Computed values

- La₃YO₆ in Pm, #6: PBE unit cell dimension a 6.120 Å, lattice parameter b 3.905 Å, lattice constant c 6.696 Å
- Sn₃Si₅ in Amm2, #38: PBEsol unit cell dimension a 4.081 Å, lattice parameter b 8.304 Å, lattice constant c 11.76 Å
- zirconium titanate (ZrTiO₄) in I-4m2, #119, Sb substitutional on Ti (SbTi), 1 in 5: PBE unit cell dimension a 3.942 Å, lattice constant c 10.42 Å, average nearest-neighbor distance at the 6-coordinate dopant site 2.105 Å, change in average atomic volume 2.719 %
- CoNiGe₂ in Pmc2₁, #26: PBE unit cell dimension a 3.424 Å, lattice parameter b 5.943 Å, lattice constant c 5.306 Å, volumetric mass density 8.086 g/cm³, mean NN distance 2.344 Å, closest atom–atom distance 2.339 Å
- InGa₃O₆ in R3, #146: PBEsol unit cell dimension a 5.129 Å, lattice constant c 13.68 Å
- CoNiSi₄ in R-3m, #166, As substitutional on Si (AsSi) (4-fold site), 1 in 16: PBEsol unit cell dimension a 3.791 Å, lattice constant c 18.61 Å, average nearest-neighbor distance at the 4-coordinate dopant site 2.355 Å, change in average atomic volume 1.698 %
- BaSrTa2O6 in P4/mmm: PBE unit cell dimension a 4.100 Å, lattice constant c 8.177 Å
- ZrAlB4 in Pmmm, Cd substituting for Al, under +1% of biaxial strain in the (001) plane ({10-10} on the underlying hexagonal axes), 25% Cd: PBE unit cell dimension a 3.143 Å, lattice parameter b 3.458 Å, lattice constant c 5.344 Å, average nearest-neighbor distance at the 12-coordinate dopant site 2.553 Å, change in average atomic volume 0.849 %
- marcasite ruthenium diphosphide, Rh substitutional on Ru (RhRu), 1 in 8: PBE unit cell dimension a 5.149 Å, lattice parameter b 5.914 Å, lattice constant c 2.904 Å, average nearest-neighbor distance at the 6-coordinate dopant site 2.393 Å, change in average atomic volume 0.208 %
- zirconium diarsenide (ZrAs₂) in Pnma, #62, Ge substitutional on As (GeAs) (7-fold site), 12.5% Ge: PBE unit cell dimension a 6.796 Å, lattice parameter b 3.708 Å, lattice constant c 9.193 Å, average nearest-neighbor distance at the 7-coordinate dopant site 2.872 Å, change in average atomic volume -0.296 %
- MgScB4 in Pmmm: PBEsol unit cell dimension a 3.108 Å, lattice parameter b 3.500 Å, lattice constant c 5.318 Å
- galena (lead(II) sulfide) in Fm-3m, #225, In substitutional on Pb (InPb), 1 in 16: PBE unit cell dimension a 5.997 Å, average nearest-neighbor distance at the 6-coordinate dopant site 2.936 Å, change in average atomic volume -0.850 %
- 1T-titanium(IV) sulfide in P-3m1, #164, P substitutional on S (PS), under +1.5% of biaxial strain in the (0001) plane, 1 in 18: PBE+D3(BJ) unit cell dimension a 3.412 Å, lattice constant c 5.424 Å, average nearest-neighbor distance at the 3-coordinate dopant site 2.448 Å, change in average atomic volume -1.101 %
- Sn₂PtS₂Se₄ in Cm, #8: PBE+D3(BJ) unit cell dimension a 13.03 Å, lattice parameter b 3.756 Å, lattice constant c 8.585 Å
- InGaPAs in Cm, Zn substituting for In (next to 1 As and 3 P), 1 in 9: PBE unit cell dimension a 13.63 Å, lattice parameter b 4.085 Å, lattice constant c 11.71 Å, average nearest-neighbor distance at the 4-coordinate dopant site 2.411 Å, change in average atomic volume -1.611 %
- Cd₂SeTe in P3m1, #156: LDA unit cell dimension a 4.376 Å, lattice constant c 7.167 Å
- HfZr₃ in P6₃/mmc, #194, Na substitutional on Zr (NaZr), 5.56% Na: PBEsol unit cell dimension a 6.370 Å, lattice constant c 5.078 Å, average nearest-neighbor distance at the 12-coordinate dopant site 3.191 Å, change in average atomic volume 0.223 %
- HfZr₃CN₃ in P3m1, #156, B substitutional on C (BC), 1 in 4: r2SCAN unit cell dimension a 3.206 Å, lattice constant c 11.04 Å, average nearest-neighbor distance at the 6-coordinate dopant site 2.326 Å, change in average atomic volume 0.754 %
- Y₂Pt₂BiSb in R3m, #160: PBE unit cell dimension a 4.722 Å, lattice constant c 23.16 Å, volumetric mass density 10.01 g/cm³, mean NN distance 2.858 Å, closest atom–atom distance 2.829 Å
- tantala (Ta₂O₅) in Pbam, #55: LDA unit cell dimension a 5.639 Å, lattice parameter b 11.71 Å, lattice constant c 3.533 Å
- GeSiN2O in Cc, H substituting for O, 1 in 6: PBEsol unit cell dimension a 9.318 Å, lattice parameter b 5.669 Å, lattice constant c 5.007 Å, average nearest-neighbor distance at the 2-coordinate dopant site 1.784 Å, change in average atomic volume 1.622 %
- Ga2Al3As5 in Cm, Si substituting for Ga (site 1 of 2), 1 in 6: r2SCAN unit cell dimension a 7.006 Å, lattice parameter b 4.017 Å, lattice constant c 16.43 Å, average nearest-neighbor distance at the 4-coordinate dopant site 2.411 Å, change in average atomic volume 0.226 %
- η-AuSn₄ in Ccce, #68: PBE unit cell dimension a 6.666 Å, lattice parameter b 11.97 Å, lattice constant c 6.556 Å, volumetric mass density 8.526 g/cm³, mean NN distance 2.905 Å, closest atom–atom distance 2.905 Å [observed: a = 6.547, b = 11.757, c = 6.496 Å (X-ray diffraction, on the paper's own axes); AuSn4 (Aea2): density 8.931 g/cm³ (297.8 K, specific gravity of alloy at this composition)]
- MoAlB MAB phase in Cmcm: PBEsol unit cell dimension a 3.189 Å, lattice parameter b 13.98 Å, lattice constant c 3.091 Å, volumetric mass density 6.447 g/cm³, mean NN distance 2.149 Å, closest atom–atom distance 1.805 Å [observed: a = 3.212, b = 13.985, c = 3.102 Å (diffraction, on the paper's own axes), density 6.373 g/cm³]
- hexagonal Gd2O3 in P-3m1: PBEsol unit cell dimension a 3.705 Å, lattice constant c 5.835 Å, volumetric mass density 8.676 g/cm³, mean NN distance 2.299 Å, mean Gd–neighbor distance (7 nearest neighbors) 2.393 Å [observed: Gd2O3 (phase not stated): density 7.41 g/cm³ (theoretical density)]
- NaAgSc₂Te₂Se₂ in P4/mmm, #123, Ni substitutional on Ag (NiAg), 1 in 4: PBE unit cell dimension a 5.714 Å, lattice constant c 5.863 Å, average nearest-neighbor distance at the 6-coordinate dopant site 2.695 Å, change in average atomic volume -1.564 %
- Si₃C in P-4m2, #115, Sb substitutional on Si (SbSi) (next to 4 Si), 3.33% Sb: r2SCAN unit cell dimension a 3.450 Å, lattice constant c 5.012 Å, average nearest-neighbor distance at the 4-coordinate dopant site 2.466 Å, change in average atomic volume 1.565 %
- Cd₂InGa₃O₈ in R-3m, #166, Cl substitutional on O (ClO) (next to 1 Cd and 3 Ga), 1 in 16: PBEsol unit cell dimension a 6.253 Å, lattice constant c 15.69 Å, average nearest-neighbor distance at the 4-coordinate dopant site 2.533 Å, change in average atomic volume 4.885 %
- WMo₄ in C2/m, #12, Ta substitutional on Mo (TaMo) (next to 6 Mo and 2 W), 6.25% Ta: r2SCAN unit cell dimension a 13.02 Å, lattice parameter b 4.468 Å, lattice constant c 2.739 Å, average nearest-neighbor distance at the 8-coordinate dopant site 2.754 Å, change in average atomic volume 0.549 %
- sylvanite AuAgTe₄, Mn substitutional on Ag (MnAg), 1 in 4: PBEsol unit cell dimension a 8.842 Å, lattice parameter b 4.139 Å, lattice constant c 10.21 Å, average nearest-neighbor distance at the 6-coordinate dopant site 2.643 Å, change in average atomic volume -5.573 %
- In₃GaO₆ in R3, #146, Sn substitutional on In (SnIn) (site 3 of 3), 1 in 12: PBEsol unit cell dimension a 5.395 Å, lattice constant c 14.21 Å, average nearest-neighbor distance at the 6-coordinate dopant site 2.121 Å, change in average atomic volume 0.904 %
- Ge₄H, sheet: PBEsol unit cell dimension a 4.021 Å, separation of the outermost nuclei along the surface normal 13.63 Å